First-principles data

- CsCl-type YIn: r2SCAN+D3(BJ) volume 26.0 Å³/atom; vs measured: volume 27.65 Å³/atom (diffraction)
- HfNAt [Pmmn]: vdW-DF2 volume 27.2 Å³/atom
- monoclinic Al$_5$Sb$_3$As$_2$ [Cm]: SevenNet-0 (machine-learned potential) volume 27.2 Å³/atom
- TiPH [F-43m]: MACE-MPA-0 (machine-learned potential) volume 14.1 Å³/atom
- rhombohedral Ta$_2$W$_4$Mo [R$\bar{3}$m]: r2SCAN+SOC volume 16.4 Å³/atom
- hexagonal Y$_2$Ni$_2$GeSi [P$\bar{6}$m2]: PET-OMat-S (machine-learned potential) volume 18.2 Å³/atom
- rhombohedral ScInTe$_2$ [R$\bar{3}$m]: SCAN volume 30.9 Å³/atom
- monoclinic SnGe$_4$Se$_2$Te$_3$ [Cm]: PBEsol volume 25.4 Å³/atom
- tetragonal Al$_4$SnSiS$_2$ [I$\bar{4}$]: LDA volume 22.4 Å³/atom
- 1T-HfSe$_2$ [P$\bar{3}$m1]: PET-OMat-S+D3(BJ) (machine-learned potential) volume 24.3 Å³/atom
- monoclinic Zn$_3$BiI$_3$ [Pm]: LDA volume 32.6 Å³/atom
- trigonal SnPtS$_4$ [P$\bar{3}$m1]: SevenNet-0+D3(BJ) (machine-learned potential) volume 19.7 Å³/atom